| Compound | Space group | Method | Remark | Result | experiment |
|---|---|---|---|---|---|
| Hf2InC MAX phase | - | vdW-DF3-opt2 | - | compressional wave velocity vp 4.81 km/s; transverse sound speed cT 2.89 km/s; Debye temp. 367 K | Debye temperature 330 K (211 MAX phase, calorimetric) |
| Pb4V2O4(Se2O5)(SeO3)4 | Fdd2, No. 43 | DFT-PBEsol | - | calculated band-gap energy 2.29 eV | - |
| YbB6 | Pm-3m | revPBE+D3 | - | a-axis length 4.084 Å | a = 4.16 Å (cubic) |
| Hg2SO4 | P2/c, No. 13 | HSE06+D3 | - | calculated band-gap energy 3.35 eV | - |
| pyrophanite (MnTiO3) | R-3 | r²SCAN+D4 | - | spin moment at the Mn site 4.04 Bohr magnetons | ordered moment 4.55 μB (trigonal, for Mn, 4.2 K) |
| BaFeF4 | Cmc2_1, No. 36 | r²SCAN+U | - | calculated min. direct gap 3.35 eV | - |
| rock-salt MnO | - | BEEF-vdW | without LO-TO splitting | highest-frequency Γ mode without LO–TO splitting 178 cm-1 | highest zone-centre phonon 292 cm⁻¹ (antiferromagnetic, rhombohedrally distorted rocksalt, single crystal, 5 K, far-infrared reflectivity) |
| CsTmZnTe3 | Cmcm, No. 63 | DFT-PBE | - | a-axis length 4.405 Å; b-axis length 17.342 Å; unit-cell edge length c 11.640 Å | a = 4.347, b = 16.712, c = 11.516 Å (153 K, diffraction, on the paper's own axes) |
| spinel ZnGa2O4 | - | rVV10 | - | ΔHf -1.89 eV per atom | - |
| NaNO2 | Imm2 | revTPSS | - | B0 23 GPa | bulk modulus 21.9 GPa (single crystal, X-ray diffraction in a diamond anvil cell) |
| CdTe | - | DFT-HSE06 | - | orientation-averaged shear modulus G 15.1 GPa; Young's modulus (isotropic average) 40.1 GPa; aggregate Poisson's ratio 0.327; c11 51.0 GPa; c12 32.6 GPa; c13 32.6 GPa | shear modulus 13.9 GPa (polycrystal), Young's modulus 38.4 GPa, Poisson's ratio 0.41 (zincblende), C11 56.2 GPa (zinc blende, 77 K), C12 37 GPa (zincblende) |
| Heusler Ru2MnSi | Fm-3m, No. 225 | LAK | - | mean atomic volume 13.2 Å³ per atom | - |
| Ba2BiInS5 | Cmc2_1, No. 36 | r²SCAN+D4 | - | ΔHf -1.51 eV per atom | - |
| 3R-CuCrO2 | - | r²SCAN0 | - | orientation-averaged shear modulus G 63.5 GPa; Young's modulus (isotropic average) 171 GPa; aggregate Poisson's ratio 0.346; c11 273 GPa; c12 85.4 GPa; c13 130 GPa | C11 242 GPa (experimental value quoted from Aktas et al.) |
| olivine-type LiMgPO4 | - | HSEsol | - | ε∞ 2.56 | - |
| Zn2MoO4(SeO3) | P21 | RPBE | it relaxed far from the starting structure | mean atomic volume 18.9 Å³ per atom | volume 13.87 Å³/atom (293 K, diffraction) |